Computed values

NiTeSe (space group P3̄m1)
functional: derived from a Pourbaix diagram (r2SCAN, with tabulated energies of ions and oxides)
maximum aqueous decomposition free energy per nickel atom between −0.2 and 0.2 V at pH 0: 0.56 eV